First-principles data

Compound; Space group; System; observed; Functional; Remark; Cell volume per atom [Å^3/atom]
Ge2Y; I4_1/amd; +1% (001) biaxial strain; -; DFT-PBEsol; -; 21.4
Hf2VS2Se4; P-3m1; +0.8% uniaxial strain along [0001]; -; rVV10; -; 23.3
silver hexafluorotantalate; P4_2/mcm; -; volume 14.98 Å³/atom (diffraction); SG4; -; 15.1
CaCrF6; R-3; -; volume 14.54 Å³/atom (diffraction); DFT-r2SCAN; doubtful: two programs disagree under PBEsol; 14.3